How well do first-principles methods describe alpha-Ce2S3 (Pnma)?

### Volume
| source | value | notes |
|---|---|---|
| r2SCAN meta-GGA | 24.31 Å³/atom | calculated |
| expt. | 24.27 Å³/atom | diffraction |

### Density
| source | value | notes |
|---|---|---|
| r2SCAN meta-GGA | 5.14 g/cm³ | calculated |
| expt. | 4.99 g/cm³ | α, x-ray |